DFT results

[DD-r²SCANH] rhombohedral germanium monotelluride, Mg_Ge, 1 in 16: computed largest spacing between adjacent energy levels near the Fermi level = 0.793 eV, computed gap between the highest occupied and lowest unoccupied levels = 0.793 eV; vs expt.: undoped GeTe (distorted rock salt, R3m): band gap = 0.6 eV
[DFT-HSE06] Pt6AgAu3Cu4 (P1) (remark: doubtful: it includes the strain energy of another functional's geometry): energy relative to the composition-weighted average of Pt3Ag2Cu2 and Pt3Au2Cu2 in their C2/m forms = -2.207 meV/atom
[HISS] V2Ni13 (#2), (001) facet, 12.3 Å film: computed energy gap = 0.00 eV
[PBEsol+SOC] Ni2Mo3O8 (#186), Nb_Mo, 1 in 6 (remark: doubtful: the cells may differ in a second way, such as a distortion that only some of them made, so their differences needn't come from the stated change): net spin magnetization integrated over the cell = 6.955 μ_B
[r²SCAN+D3(BJ)-ATM] Zn2PN3 (Cmc21), Sn substituting for P, 1 in 6: energy of substitution = 5.01 eV
[HISS] FePd6Zn5 (#12), (100) facet, 13.0 Å film (remark: doubtful: it includes the strain energy of another functional's geometry): γ_surf = 1.30 J/m^2
[r²SCAN+D3(BJ)] Mo3Re2S10 (Cm), neutral Mo vacancy (site 2 of 3), 30-atom cell (remark: doubtful: the average over energy may be far from the value at the Fermi level itself, and can even change the other way): electronic DOS in a window of about ±0.4 eV centered on the Fermi energy = 0.175 states/eV per atom
[r²SCAN+SOC] Co2GaAl (#225), (110) facet, 4.0 Å film (remark: doubtful): work function Φ = 4.51 eV
[DFT-r2SCAN] Sc5ZrAu4 (#123), (110) facet, 9.3 Å film: mean nearest-neighbour (NN) spacing = 2.833 angstrom, slab thickness d between the centres of the outermost atoms = 7.465 angstrom, closest atom–atom distance = 2.775 angstrom
[SOGGA11] CoNi6Sb (#123): electronic DOS in a window of about ±0.4 eV centered on the Fermi energy = 1.268 states/eV per atom, spin polarization near EF = -50.26 %, maximum local spin moment = 1.782 μ_B
[DFT-r2SCAN] nickel monosilicide (#59), C_Si, 1 in 16: electronic DOS in a window of about ±0.4 eV centered on the Fermi energy = 0.266 states/eV per atom
[HSE12s] Au4Ag7 (#187), neutral V_Au (10-fold site), 33-atom cell: electronic DOS in a window of about ±0.4 eV centered on the Fermi energy = 0.238 states/eV per atom
[PBEsol0] Ca4Ag4BiSb3 (#6): computed energy gap = 0.90 eV
[DFT-HSE06] MgZr2N3 (#62), (001) facet, 14.3 Å film: electronic DOS in a window of about ±0.2 eV centered on the Fermi energy = 0.187 states/eV per atom
[DD-r²SCANH] In8Te2Se3S3 (#6): computed largest spacing between adjacent energy levels near the Fermi level = 1.592 eV, computed gap between the highest occupied and lowest unoccupied levels = 1.592 eV
[DFT-r2SCAN] Mg4PdAl (#97): E_f = -0.31 eV per atom
[SCAN] Ge4Te3Se (#221) (remark: doubtful: it includes the strain energy of another functional's geometry): E_f = -0.05 eV per atom
[DFT-r2SCAN] In5Ga3As8 (P3m1), neutral Ga-on-In antisite (site 3 of 3), 32-atom cell: mean outward relaxation of the nearest neighbours around the defect = -0.122 angstrom, greatest distance moved by any host atom = 0.144 angstrom
[DFT-HSE06] BaScIrO6 (P312), (11-20) surface, 10.6 Å film (remark: doubtful: it includes the strain energy of another functional's geometry): γ_surf = 0.28 J/m^2
[HISS+SOC] Bi3GaO6 (P21/c), (001) surface, 12.2 Å film: computed smallest direct gap = 3.287 eV
[DFT-r2SCAN] MnFeAl12 (#38), neutral V_Al (next to 9 Al and 2 Mn), 28-atom cell (remark: doubtful): mean outward relaxation of the nearest neighbours around the defect = -0.019 angstrom, greatest distance moved by any host atom = 0.094 angstrom
[DFT-r2SCAN] Mg5Y (R32), neutral Mg-on-Y antisite, 24-atom cell: mean outward relaxation of the nearest neighbours around the defect = -0.045 angstrom, greatest distance moved by any host atom = 0.075 angstrom
[HSE03] FePt4Zn (#123): computed energy gap = 0.00 eV
[TASK] Ca2MgO3 (#164), (11-20) facet, 9.7 Å film (remark: doubtful): computed smallest direct gap = 3.487 eV